CdTe: CdTe with 1 As and 3 Se added, and 3 Te removed, in charge state +1, structure 92e316 by r²SCAN -> energy from the start -0.09 eV
SrPdF4 (space group I4/mcm, No. 140) by r²SCAN -> theoretical least direct gap 1.68 eV
YPdBi (space group P4/nmm) by r²SCAN+rVV10 -> net magnetic moment 0.00 μB per atom
Pb3ZnGe3Si2O14 (space group P321, No. 150) by a hybrid's calculation of manganese's light (HSE06 ΔSCF on r²SCAN+U's structure, scaled to measurement) -> energy of Mn²⁺'s emission 1.51 eV
Pd3P2S8 (palladium thiophosphate) (space group P-3m1, No. 164) by HSE06 -> theoretical least direct gap 2.80 eV
CaZnOS (space group P63mc) by r²SCAN -> formation energy -2.10 eV per atom
CsPt2 (space group P6/mmm, No. 191) by PBE -> volume 31.3 Å³ per atom
CrOCl (chromium(III) oxide chloride) (space group Pmmn, No. 59), element: Cr by r²SCAN+U+V -> mean U by linear response in r2SCAN 5.50 eV, mean V to the ligands by linear response in r2SCAN 0.71 eV
Sr3InRhO6 (space group R-3c, No. 167) by r²SCAN -> net magnetic moment 0.00 μB per atom
Na2O (space group Fm-3m) by PBEsol -> density 2.45 g/cm³ [experimental value: density = 2.395 g/cm³]
ZrBiH (space group P4/nmm), (001) surface by r²SCAN+rVV10 -> surface energy 0.31 J/m²
NaInF4 (space group I41/amd, No. 141) by r²SCAN -> net magnetic moment 0.00 μB per atom
mixed-linker MOF Mg2(BDC-F2)(BDC)(DABCO) by PBE-D3 -> binding of NF3 15.8 kJ/mol, density 0.726 g/cm³, largest sphere that fits 9.21 Å, largest sphere that passes 7.4 Å
LaGeI (space group R-3m) by r²SCAN+rVV10 -> formation energy -1.29 eV per atom
B1 lanthanum monosulphide by r²SCAN+rVV10 -> net magnetic moment 0.00 μB per atom
Rh2Si(210) surface (space group Pnma, No. 62) by PET-MAD, on a structure that it relaxed and DFT didn't -> adsorption energy of COOH by a learned potential, which relaxed the structure -1.90 eV, adsorption energy of HCOO by a learned potential, which relaxed the structure -1.94 eV, adsorption energy of COOH less that of HCOO by a learned potential, which relaxed the structure 0.03 eV